Calculated properties

Compound; Space group; System; Theory; Remark; Result; experiment
Mg3WPt12; P4/mmm; neutral Pt vacancy (site 5 of 5), 32-atom cell; HSE06; -; density of states within about 0.4 eV of the Fermi level 0.511 states/eV per atom; -
Lu3AlN; #221; -; r2SCAN; -; density of states within about 0.4 eV of the Fermi level 0.370 states/eV per atom; -
Sr2Fe2OS2F2; I4/mmm; -; r2SCAN; -; "density of states within about 0.4 eV of the Fermi level 0.265 states/eV per atom; spin polarisation near the Fermi level -56.50 %; largest spin moment on one atom 3.509 μB"; ordered moment = 3.3 μB (for Fe, give or take 0.1, taking the structure to be a non-collinear two-k one, at 12 to 20 K, by neutron diffraction, on a powder)
Pt2InGa3; #224; -; N12; doubtful; density of states within about 0.4 eV of the Fermi level 0.363 states/eV per atom; -
ScGe; #63; Ge-site As (As_Ge), with 25% arsenic; HSE06; -; density of states within about 0.4 eV of the Fermi level 0.317 states/eV per atom; -
ZrTi2TaN4; P2/m; Pb substituting for Zr, 1 in 4; r2SCAN+SOC; -; density of states within about 0.4 eV of the Fermi level 0.404 states/eV per atom; -
BaPtSn3; #107; Sn-site As (As_Sn) (8-fold site), 1 of 15 replaced; r2SCAN; -; density of states within about 0.4 eV of the Fermi level 0.335 states/eV per atom; -
WMoRu4Ir2; #38; neutral Ru antisite on the Ir site (Ru_Ir), periodic cell with 32 atoms; rev-vdW-DF2; -; density of states within about 0.4 eV of the Fermi level 0.741 states/eV per atom; -
CsRb3Hg4; #1; -; HSE12s+SOC; -; density of states within about 0.4 eV of the Fermi level 0.549 states/eV per atom; -
NbWSe4; #8; -; GFN1-xTB (tight binding); -; density of states within about 0.4 eV of the Fermi level 0.588 states/eV per atom; -
WRu6Al5; #65; neutral Al vacancy defect (Vac_Al) (site 3 of 3), periodic cell with 36 atoms; PBEsol; -; density of states within about 0.4 eV of the Fermi level 0.661 states/eV per atom; -
Rb2NaHgF6; #87; Rb-site Cs (Cs_Rb), 1 of 6 replaced; vdW-DF3-opt1; -; density of states within about 0.4 eV of the Fermi level 0.504 states/eV per atom; -
PdAgS4; #13; neutral S antisite on the Pd site (S_Pd), periodic cell with 24 atoms; r2SCAN; doubtful: the cell's symmetry or starting geometry may have kept it from a lower structure; density of states within about 0.4 eV of the Fermi level 0.481 states/eV per atom; -
Y3Sb; P1; neutral H interstitial, 32-atom cell; PBEsol; -; density of states within about 0.4 eV of the Fermi level 1.292 states/eV per atom; -
BaCuSn; P63/mmc; neutral Sn interstitial, 24-atom cell; WC; doubtful: a label or description may not fit the structure that was computed; density of states within about 0.4 eV of the Fermi level 0.563 states/eV per atom; -
Zr4Co7Ge6; #229; Zr-site Ag (Ag_Zr), 1 of 8 replaced; vdW-DF-C09; -; density of states within about 0.4 eV of the Fermi level 0.524 states/eV per atom; -